Calculated properties

W3ZrSe4Te4 in P3m1
functional: rSCAN
density of states within about 0.4 eV of the Fermi level: 0.256 states/eV per atom

C14 Laves phase TaFe2
functional: LDA
density of states within about 0.4 eV of the Fermi level: 1.548 states/eV per atom
largest spin moment on one atom: 0.000 μB

Pd7Se2 in P21/c, -1.2% biaxial strain in the (010) plane
functional: PBE
density of states within about 0.4 eV of the Fermi level: 0.570 states/eV per atom

Mo3ReS8 in Imm2, -2.4% uniaxial strain along [100]
functional: LDA
density of states within about 0.4 eV of the Fermi level: 0.214 states/eV per atom
energy relative to the unstrained cell: 6.435 meV/atom
uniaxial stress, positive in tension: -5.488 GPa

fct CoPt, in the ferromagnetic phase
functional: PBEsol
density of states within about 0.4 eV of the Fermi level: 1.169 states/eV per atom
spin polarisation near the Fermi level: -63.59 %
largest spin moment on one atom: 2.004 μB
measured: CoPt (P4/mmm): ordered moment 1.7 μB (for Co, on a powder)

NbW3S8 in Pmm2, (010) in-plane biaxial strain of -0.5%
functional: vdW-DF-C09
remark: doubtful
density of states within about 0.4 eV of the Fermi level: 0.231 states/eV per atom

VPt7Si5Ge3 in Pm
functional: PBE
density of states within about 0.4 eV of the Fermi level: 0.416 states/eV per atom

Zr2Nb4C3N3 in P3m1, same cell size and shape as Ta2Nb4C3N3
functional: PBEsol
density of states within about 0.4 eV of the Fermi level: 0.301 states/eV per atom

TiTa5Ru6 in P2/m
functional: RPBE
density of states within about 0.4 eV of the Fermi level: 0.612 states/eV per atom

SnGeBi4Te8 in C2/m, -2.25% (001) biaxial strain, out-of-plane dimension fixed
functional: PBE
density of states within about 0.4 eV of the Fermi level: 0.445 states/eV per atom

ZrTaNb4N6 in P3m1, (0001) in-plane biaxial strain of +1.5%
functional: PBEsol
density of states within about 0.4 eV of the Fermi level: 0.267 states/eV per atom
energy relative to the unstrained cell: 10.15 meV/atom
mean in-plane stress, positive in tension: 10.26 GPa

NbWMo2Se8 in P3m1, under 8 GPa
functional: LAK
density of states within about 0.4 eV of the Fermi level: 0.194 states/eV per atom